DFT results

vdW-DF2 run on monoclinic ZrO2 (space group #14), +6.75% shear strain between [100] and [010] (remark: doubtful) finished: harmonic mean of the directional hole effective masses = 2.540 m_e
PET-OMat-S+D3(BJ) (machine-learned potential) run on C3S8 (space group #2), at 6 GPa finished: volume per atom = 16 Å^3/atom; vs observed: C3S8 (P-1) at ambient pressure: volume = 20.98 Å³/atom (diffraction)
GLLB-SC run on HfO2 (space group P3121) finished: average electron effective mass = 0.65 m_e
DFT (PBEsol) run on PuGe2 (space group C2/c), +0.75% uniaxial strain along [001] finished: largest on-site spin moment = 4.944 μ_B
r2SCAN meta-GGA run on NiSeO4 (space group Cmcm) (remark: not the ground state) finished: volume per atom = 12 Å^3/atom; vs observed: volume = 11.58 Å³/atom (diffraction)
DFT (PBEsol) run on In4SiS3 (space group #65) finished: volume per atom = 21 Å^3/atom
DFT-LDA run on CoU2S5 (space group #15), +4.5% biaxial strain in the (001) plane finished: net spin moment = 0.5 μ_B/atom
r2SCAN meta-GGA run on CdTi2I4 (space group #12), +1.6% biaxial strain in the (001) plane finished: calculated energy gap = 0.0 eV
HSE06 hybrid DFT run on NiRhVTa5 (space group #25) finished: E_form = -0.2 eV atom⁻¹
MACE-MPA-0+D3(BJ) (machine-learned potential) run on RbIrS2 (space group P-3m1) finished: arithmetic mean of the Voigt and Reuss shear moduli = 43.87 GPa, Hill Young's modulus E_H = 111.1 GPa, elastic tensor component C11 = 156.9 GPa, elastic tensor component C12 = 55.38 GPa, elastic tensor component C13 = 42.56 GPa, elastic tensor component C33 = 125.1 GPa
SevenNet-0 (machine-learned potential) run on Ga2PtFe (space group #123) finished: bulk modulus B_0 = 114 GPa
r2SCAN meta-GGA run on Si5S6 (space group #12), +0.8% uniaxial strain along [100] finished: volume per atom = 18 Å^3/atom
HSE06 hybrid DFT run on beta-MoSi2 (space group #180), +3% uniaxial strain along [0001] finished: calculated energy gap = 0.7 eV
HSE06 hybrid DFT run on PdSiS2Te (space group #12), on the lattice of PdGeS2Te finished: calculated energy gap = 1.9 eV
r2SCAN meta-GGA run on Zr8Co3Cu (space group C222) finished: calculated energy gap = 0.0 eV
HLE16 run on CuRuCa2O6 (space group #146) finished: largest on-site spin moment = 1.465 μ_B
MACE-MPA-0 (machine-learned potential) run on RhMoTi2 (space group #123), P4/mmm order with 67% unlike pairs finished: energy relative to the Fm-3m ordering = 4.796 meV atom⁻¹
DFT-LDA run on MgScPt4Si2 (space group Amm2) finished: D(E) averaged from about 0.2 eV below to about 0.2 eV above E_F = 0.311 states/eV per atom
PET-OMAD-S (machine-learned potential) run on Cd4Pd2CaSrSi2 (space group #5) finished: arithmetic mean of the Voigt and Reuss shear moduli = 21.29 GPa, Hill Young's modulus E_H = 57.70 GPa, Poisson's ratio (Hill) = 0.355, longitudinal sound velocity v_l (polycrystalline) = 3.767 km/s, aggregate shear-wave velocity V_S = 1.786 km/s, Θ_D (elastic) = 216.6 K
r2SCAN meta-GGA run on HfCu2Tl2Se4 (space group #12) finished: average electron effective mass = 0.37 m_e
HSE06 hybrid DFT run on CuGdMg2 (space group #139), on the lattice of Mg2GdAg finished: aggregate shear-wave velocity V_S = 1.412 km/s, Θ_D (elastic) = 168.1 K
DFT (PBEsol) run on Zn2GaAl (space group C2/m), +1.2% biaxial strain in the (001) plane finished: volume per atom = 16 Å^3/atom
DFT (PBEsol) run on AlFeOsTi (space group #216) finished: orbital moment m_orb of the most strongly magnetic element = 0.076 μ_B
r2SCAN meta-GGA run on Ni5Pt2Fe3 (space group #123) finished: net spin moment = 1.3 μ_B/atom